First-principles data

Calculations on As4Te3S3 (Cm) (biaxial ε_∥ = +1.2%, (001) plane) with HSE06+D3 yield a cell volume per atom of 26 Å3/atom.
With PET-OMat-S (machine-learned potential), we obtain for Pr2Fe2O3Se2 (I4/mmm) (biaxial ε_∥ = -3%, (001) plane) a cell volume per atom of 17 Å3/atom.
Calculations on Hf6SnBi2 (P-62m) with DFT (r2SCAN) yield a cell volume per atom of 23 Å3/atom.
With DFT (PBEsol), we obtain for Mg4Sc6HfZr (I4/mmm) (biaxial ε_∥ = +1%, (001) plane) a cell volume per atom of 23 Å3/atom.
Calculations on CdSn4S2Te3 (I4/mmm) with DFT (r2SCAN) yield a cell volume per atom of 29 Å3/atom.
With DFT (r2SCAN), we obtain for Ca2Si3O8 (C2/m) (biaxial ε_∥ = -1%, (001) plane) a cell volume per atom of 10 Å3/atom.
With hybrid DFT (HSE06), we obtain for Ge13SiC2 (Cm) a cell volume per atom of 20 Å3/atom.
With SG4, we obtain for Sr3Nb2O8 (R-3m) a cell volume per atom of 16 Å3/atom.
With PET-OMat-S (machine-learned potential), we obtain for NpSbTe (P4/nmm) a cell volume per atom of 28 Å3/atom.
Calculations on CaAg2S2 (P-3m1) (at 5 GPa) with PET-MAD-S 1.6 (machine-learned potential) yield a cell volume per atom of 19 Å3/atom.
With B3LYP, we obtain for NaBaZnBi (F-43m) a cell volume per atom of 35 Å3/atom.
With DFT (PBEsol), we obtain for In3Ga3Al4P6As4 (Cm) a cell volume per atom of 23 Å3/atom.
With PET-OMat-S (machine-learned potential), we obtain for CsMg4SbAs2 (P4/mmm) (biaxial ε_∥ = +2%, (100) plane) a cell volume per atom of 31 Å3/atom.
With DFT (PBEsol), we obtain for V5Mo3 (P4/mmm) (+1.2% axial strain in the [001] direction) a cell volume per atom of 14 Å3/atom.
Calculations on Mo4GaGeC2 (P-6m2) (-1.5% uniaxial strain along [0001]) with DFT (PBEsol) yield a cell volume per atom of 13 Å3/atom.
With hybrid DFT (HSE06), we obtain for VGaF3 (Pm-3m) (+1% biaxial strain in the (001) plane) a cell volume per atom of 14 Å3/atom.
With hybrid DFT (HSE06), we obtain for Cd3Hg2ZnS6 (P3m1) a cell volume per atom of 25 Å3/atom.
Calculations on Sr9Cd4Bi9 (Pbam) (biaxial ε_∥ = +2%, (010) plane) with hybrid DFT (HSE06) yield a cell volume per atom of 36 Å3/atom.
With PET-OMat-S (machine-learned potential), we obtain for NiZn2Al (P63/mmc) a cell volume per atom of 14 Å3/atom.
With BEEF-vdW, we obtain for TiTaCo4Pt2 (Pmm2) a cell volume per atom of 13 Å3/atom.
Calculations on In4Ga3AlAs8 (P-4m2) (+3% axial strain in the [110] direction) with MACE-MPA-0 (machine-learned potential) yield a cell volume per atom of 27 Å3/atom.
Calculations on Cs4Mg2Cd2Sb3As (Fmm2) (at 2 GPa) with DFT (r2SCAN) yield a cell volume per atom of 33 Å3/atom.
Calculations on Ge2N2O (Cmc21) (+1.5% uniaxial strain along [100]) with DFT (r2SCAN) yield a cell volume per atom of 14 Å3/atom. When unstrained Ge2N2O (Cmc21) is measured, the volume is 13.68 Å³/atom (diffraction).
With rev-vdW-DF2, we obtain for NbMo3Se6Te2 (P3m1) (biaxial ε_∥ = +0.8%, (0001) plane) a cell volume per atom of 22 Å3/atom.